First-principles data

Ag3Pt4Zn in I4/mmm | r2SCAN (remark: without LO-TO splitting) | highest phonon wavenumber at q = 0 (without LO–TO splitting): 201 cm-1
lanthanum orthovanadate (LaVO4) in I41/a, C2/c before relaxation | PET-OMAD-S (machine-learned potential) (remark: without LO-TO splitting) | highest phonon wavenumber at q = 0 (without LO–TO splitting): 805 cm-1; vs experiment: LaVO4 (monazite, P21/c): highest zone-centre phonon 881 cm⁻¹ (infrared)
ZrTi2O6 in Cm, at 10 GPa | r2SCAN (remark: without LO-TO splitting) | highest phonon wavenumber at q = 0 (without LO–TO splitting): 846 cm-1
Mg2WCu3 in P4/mmm | MACE-MPA-0 (machine-learned potential) (remark: without LO-TO splitting) | highest phonon wavenumber at q = 0 (without LO–TO splitting): 245 cm-1
Mn2PtGe in P4/mmm, -3.6% uniaxial strain along [100] | PBEsol (remark: without LO-TO splitting) | highest phonon wavenumber at q = 0 (without LO–TO splitting): 278 cm-1
PdCu2 in C2/m | PBEsol (remark: without LO-TO splitting) | highest phonon wavenumber at q = 0 (without LO–TO splitting): 251 cm-1
CsRbAg2Se2 in P4mm | r²SCAN+D3(BJ) (remark: without LO-TO splitting) | highest phonon wavenumber at q = 0 (without LO–TO splitting): 138 cm-1
diniobium pentoxide (Nb2O5) in C2/m | r2SCAN (remark: doubtful: a label or description may not fit the structure that was computed; without LO-TO splitting) | highest phonon wavenumber at q = 0 (without LO–TO splitting): 970 cm-1; vs experiment: highest zone-centre phonon 995 cm⁻¹ (N, 298 K)
SrCdNBr in R-3m | r2SCAN (remark: without LO-TO splitting) | highest phonon wavenumber at q = 0 (without LO–TO splitting): 428 cm-1
SrCd2Ag3 in P6/mmm | MACE-MPA-0 (machine-learned potential) (remark: without LO-TO splitting) | highest phonon wavenumber at q = 0 (without LO–TO splitting): 149 cm-1
AgIn3As2S2 in P-4m2, at 4.5 GPa | HSE06 (remark: without LO-TO splitting) | highest phonon wavenumber at q = 0 (without LO–TO splitting): 315 cm-1
Sn2SSeTe2 in P3m1 | r²SCAN+D3(BJ) (remark: without LO-TO splitting) | highest phonon wavenumber at q = 0 (without LO–TO splitting): 278 cm-1
Hg2Ga2S3Te in P3m1, under 1 GPa | rVV10 (remark: without LO-TO splitting) | highest phonon wavenumber at q = 0 (without LO–TO splitting): 220 cm-1
YC2 in P6/mmm | MACE-MPA-0 (machine-learned potential) (remark: without LO-TO splitting) | highest phonon wavenumber at q = 0 (without LO–TO splitting): 584 cm-1
TePBr in P3m1 | rev-vdW-DF2 (remark: without LO-TO splitting) | highest phonon wavenumber at q = 0 (without LO–TO splitting): 325 cm-1
WV2C2 in R-3m, in the unit cell of TiV2C2 | r2SCAN (remark: without LO-TO splitting) | highest phonon wavenumber at q = 0 (without LO–TO splitting): 649 cm-1
Ca2LaS3 in P-3m1 | r2SCAN (remark: without LO-TO splitting) | highest phonon wavenumber at q = 0 (without LO–TO splitting): 303 cm-1
inverse spinel magnesium orthostannate in Imma | PBEsol (remark: without LO-TO splitting) | highest phonon wavenumber at q = 0 (without LO–TO splitting): 634 cm-1
Ca2HfSnO6 in C2/m | r2SCAN (remark: without LO-TO splitting) | highest phonon wavenumber at q = 0 (without LO–TO splitting): 789 cm-1
ZrCu4ZnAl2 in P4/mmm | PBEsol (remark: without LO-TO splitting) | highest phonon wavenumber at q = 0 (without LO–TO splitting): 310 cm-1
Fe2GaV in Fm-3m, -2.25% biaxial strain in the (001) plane | r2SCAN (remark: without LO-TO splitting) | highest phonon wavenumber at q = 0 (without LO–TO splitting): 339 cm-1
K2LiInBr2Cl4 in P1 | PBEsol (remark: without LO-TO splitting) | highest phonon wavenumber at q = 0 (without LO–TO splitting): 263 cm-1
Ga2AlP2As in P-3m1, in the unit cell of In2AlP2As | PET-OMat-S (machine-learned potential) (remark: without LO-TO splitting) | highest phonon wavenumber at q = 0 (without LO–TO splitting): 206 cm-1
CsKNaSb in P-3m1, uniaxial [11-20] strain of -3% | r2SCAN (remark: without LO-TO splitting) | highest phonon wavenumber at q = 0 (without LO–TO splitting): 160 cm-1
Mg2Hg2S3Se in R3m, in the unit cell of Mg2Cd2S3Se | PET-OMat-S (machine-learned potential) (remark: without LO-TO splitting) | highest phonon wavenumber at q = 0 (without LO–TO splitting): 349 cm-1
rhombohedral dibismuth triselenide in R-3m, uniaxial [0001] strain of -3% | r²SCAN+D3(BJ) (remark: without LO-TO splitting) | highest phonon wavenumber at q = 0 (without LO–TO splitting): 182 cm-1; vs experiment: unstrained Bi2Se3 (rhombohedral tetradymite, R-3m): highest zone-centre phonon 178.2 cm⁻¹ (single crystal, 10 K, Raman scattering)
TiGeO4 in I-4m2, ε_biax = -2.4% in the (110) plane | SevenNet-l3i5 (machine-learned potential) (remark: without LO-TO splitting) | highest phonon wavenumber at q = 0 (without LO–TO splitting): 696 cm-1
VCu in Pm-3m | PBEsol (remark: without LO-TO splitting) | highest phonon wavenumber at q = 0 (without LO–TO splitting): 192 cm-1
Pt2ZrTiS4Se4 in C2/m | SevenNet-0+D3(BJ) (machine-learned potential) (remark: without LO-TO splitting) | highest phonon wavenumber at q = 0 (without LO–TO splitting): 305 cm-1
CsCu2BiCl6 in R-3 | r2SCAN (remark: without LO-TO splitting) | highest phonon wavenumber at q = 0 (without LO–TO splitting): 271 cm-1
CaRhNiSi2 in I-4m2, uniaxial [110] strain of +2.4% | PBEsol (remark: without LO-TO splitting) | highest phonon wavenumber at q = 0 (without LO–TO splitting): 386 cm-1
Pt2Pd2Zn in Immm | PBEsol (remark: without LO-TO splitting) | highest phonon wavenumber at q = 0 (without LO–TO splitting): 216 cm-1